We ran an optimally tuned hybrid with spin-orbit coupling on Hf3O3N2 (Cmc21, No. 36) and found that its calculated bandgap energy is 4.89 eV. Experiment gives SrMnO3 (4H hexagonal perovskite, P63/mmc) a band gap of 2.5 eV (film, UV-Vis transmission). When SrMnO3 (Pm-3m) is calculated with HSE06 hybrid DFT, the calculated bandgap energy is 1.94 eV. When MgThN2 (R-3m) is calculated with HSE06 hybrid DFT, the calculated bandgap energy is 2.39 eV. Experimentally, MgTe (phase not stated) has a band gap of 3.6 eV. We ran HSE06 hybrid DFT on B1 magnesium telluride and found that its calculated bandgap energy is 1.08 eV. When Sr2LaN2Cl (P-3m1, No. 164) is calculated with DD-r2SCANH with spin-orbit coupling, the calculated bandgap energy is 2.46 eV. We ran HSE06 hybrid DFT on Bi2Hf31Ti11O88 (P1, No. 1) and found that its calculated bandgap energy is 2.10 eV. We ran r2SCAN0 on Ba7Ca16CuBr48 (Cm, No. 8) and found that its calculated bandgap energy is 2.56 eV. When MgGa2SnN4 (P-421c, No. 114) is calculated with HSE06 hybrid DFT, the calculated bandgap energy is 2.17 eV. When Al3O4(OH) (P-1, No. 2) is calculated with DD-r2SCANH, the calculated bandgap energy is 9.57 eV. We ran r2SCAN meta-GGA on TiWCo6 (Fm-3m, No. 225) and found that its calculated bandgap energy is 0.00 eV. We ran HSE06 hybrid DFT on Na2BiSbSe4 (Imma, No. 74) and found that its calculated bandgap energy is 1.57 eV. Experimentally, Cd0.25Zn0.75S (alloy, P63mc) has a band gap of 3.2 eV (film, optical absorption). When CdZn3S4 (R3m, No. 160) is calculated with HSE06 hybrid DFT, the calculated bandgap energy is 2.71 eV.